Computed values

We ran LDA on KTaO3 in Pm-3m and found that its volume is 12 Å³ per atom. When it is measured, the volume is 12.69 Å³/atom (298 K, diffraction). We ran revPBE on ScInO3 in Pm-3m and found that its Poisson's ratio (Hill average) is 0.345, its longitudinal speed of sound in a polycrystal is 5.852 km/s, its transverse speed of sound in a polycrystal is 2.846 km/s and its elastic Debye temperature is 398.2 K. We ran PBEsol on BaCd2P2 in P-3m1 and found that its hole mass (harmonic mean over directions) is 0.143 m_e. When SnSi2Ge3 in Imm2 is calculated with HSE06, the computed smallest direct gap is 1.214 eV. When TiPt2NiSi4 in Pm (under biaxial strain of +2% in the (010) plane, other dimensions fixed) is calculated with PBEsol, the mean distance to the nearest neighbour is 2.421 Å, the shortest distance from Ni to its first shell of neighbours is 2.370 Å and the longest distance from Ni to its first shell of neighbours is 2.508 Å. When chalcopyrite BeSnAs2 (uniaxial strain ε = +1% along [110]) is calculated with r²SCAN (remark: without LO-TO splitting), the highest zone-center phonon frequency is 511 cm⁻¹. We ran PBEsol on In2GaAs3 in I-4m2 ((001) in-plane biaxial strain of -1.5%) and found that its lattice constant a is 4.141 Å, its lattice constant c is 18.16 Å, its density is 5.590 g/cm³, its mean distance to the nearest neighbour is 2.542 Å, its shortest distance from As to its first shell of neighbours is 2.478 Å and its longest distance from As to its first shell of neighbours is 2.614 Å. When Heusler Ni2MnSn in Fm-3m is calculated with LDA, the density of states within about 0.2 eV of the Fermi level is 0.698 states/eV per atom, the mean Fermi velocity is 4.034 10⁵ m/s, the spin polarisation near the Fermi level is -31.03 % and the largest spin moment on one atom is 3.207 μB. We ran r²SCAN on Sc2InN3 in P-3m1 (remark: without LO-TO splitting) and found that its highest zone-center phonon frequency is 649 cm⁻¹. We ran GLLB-SC on CsRb3Se6 in Cm and found that its computed smallest direct gap is 1.805 eV. When Sr2PbGeO6 in Fm-3m is calculated with SevenNet-l3i5 (machine-learned potential), the lowest optical phonon at the zone centre (negative if imaginary) is -179.9 cm⁻¹. When Al8Se5S3 in Pm (+2.4% biaxial strain in the (001) plane) is calculated with PET-OMat-S+D3(BJ) (machine-learned potential), the volume is 24 Å³ per atom. We ran PBE on In5BN6 in Pmm2 and found that its volume is 14 Å³ per atom. When orthorhombic yttrium chromite (under biaxial strain of -1.5% in the (001) plane, other dimensions fixed) is calculated with PBE (remark: not the ground state), the mean distance to the nearest neighbour is 2.027 Å, the shortest distance from Y to its first shell of neighbours is 2.220 Å and the longest distance from Y to its first shell of neighbours is 2.635 Å. When Fe2Co3Pt3 in P4mm is calculated with PBE, the net magnetic moment is 1.5 μB per atom. When Ba2Mn7F18 in P-1 is calculated with r²SCAN, the net magnetic moment is 0.2 μB per atom.